First-principles data

Measurements on MgCl2 (R-3m) find a band gap of 7.5 eV (estimated from Cl K X-ray emission and absorption spectra). According to LDA, MgCl2 (Pmma, #51) has a theoretical minimum direct band gap of 4.020 eV.

According to PBE0, ZnHgSe2 (P3m1, #156) has a theoretical minimum direct band gap of 1.039 eV.

According to PET-OMat-S (machine-learned potential), B1 CdO (under uniaxial strain of -0.8% in the [110] direction) has an elastic strain energy of 0.327 meV/atom and a σ (uniaxial, tension positive) of -0.945 GPa.

According to r²SCAN, CuAgCo (Imm2, #44) has a Fermi-surface average of v_F of 3.988 10⁵ m/s, an electron spin polarization in an energy window around E_F of -56.32 % and a largest local spin magnetic moment μ_spin of 1.833 μB.

According to GGA-PBEsol, W2MoTiSi5 (Cm) has a cell volume per atom of 13.9 Å³/atom.

According to PET-OMat-S (machine-learned potential), TaNbAsP (Imm2) has a cell volume per atom of 16.9 Å³/atom.

At the GGA-PBEsol level, InCuSSe (Pmm2, #25) shows an incompressibility of 70 GPa.

At the rigid-ion Morse (force field) level, ZnMg3O4 (P4/mmm, #123) shows a cell volume per atom of 9.4 Å³/atom.

At the GGA-PBEsol level, Ni6FeMn (P4/mmm, #123) (biaxially strained by -0.75% in the (110) plane) shows a lattice strain perpendicular to the (110) planes of 0.500 %.

Measurements on YKS2 (R-3m) find a volume of 25.54 Å³/atom (293 K, diffraction). According to LDA, YKS2 (R-3m, #166) has a cell volume per atom of 24.2 Å³/atom.

At the PET-MAD-S 1.6 (machine-learned potential) level, Ti2SiGe (C2/m, #12) (biaxially strained by -1% in the (001) plane) shows a lowest zone-center optical phonon frequency (negative if imaginary) of 56.05 cm⁻¹.

At the EAM (force field) level, Cu3NiPt2 (Cm, #8) (biaxially strained by -1% in the (001) plane) shows an elastic strain energy of 2.312 meV/atom and a mean in-plane normal stress in the tension-positive convention of -3.142 GPa.

According to GGA-PBEsol, Ga6N5P (P3m1, #156) (biaxially strained by +1% in the (0001) plane) has a density of states within about 0.4 eV of the Fermi energy of 0.044 states/eV per atom, an elastic strain energy of 2.528 meV/atom and a mean in-plane normal stress in the tension-positive convention of 3.277 GPa.

According to r²SCAN, Ir3LaSi2 (P6/mmm, #191) (-3% biaxial (0001) strain at constant perpendicular cell length) has a theoretical VBM–CBM gap of 0.00 eV.

At the GGA-PBE level, Sn5C3Ge2 (Imm2, #44) shows a cell volume per atom of 20.9 Å³/atom.

At the PET-OMat-S+D3(BJ) (machine-learned potential) level, YScGa2N4 (I-4) shows an incompressibility of 141 GPa.

According to GGA-PBE, TiZrBa2O6 (Fm-3m, #225) (biaxially strained by -0.8% in the (110) plane) has an elastic strain energy of 1.839 meV/atom and a mean in-plane normal stress in the tension-positive convention of -2.651 GPa.

At the MACE-MPA-0 (machine-learned potential) level, Ca2STe (P-6m2) shows a lowest zone-center optical phonon frequency (negative if imaginary) of 42.13 cm⁻¹.

Experiment gives unstrained PtS (P42/mmc) an optical gap of 0.8 eV (298 K). According to HSE, PtS (P42/m) (on the lattice of PdS) has a theoretical VBM–CBM gap of 1.17 eV.

According to AM05, In4P3As (Amm2) has a ΔH_f of -0.22 eV atom⁻¹.

At the revTPSS level, SiSn (Pm-3m, #221) shows a density of states within about 0.2 eV of the Fermi energy of 0.550 states/eV per atom and a Fermi-surface average of v_F of 13.30 10⁵ m/s.

According to GGA-PBE, Fe4Sc3Ge2Si2 (Immm, #71) has a largest local spin magnetic moment μ_spin of 1.790 μB.

According to LDA, Na2K2OI2 (I4/mmm, #139) has a theoretical minimum direct band gap of 1.342 eV.

According to r²SCAN, Ti2C (Fd-3m, #227) (biaxially strained by +3% in the (001) plane) has a mass per unit volume of 4.354 g/cm^3, an average distance from each atom to its closest neighbor of 2.088 Å, a smallest first-neighbour distance of carbon of 2.088 Å, a first-shell C bond distance (max.) of 2.133 Å and a lattice strain perpendicular to the (001) planes of -3.509 %.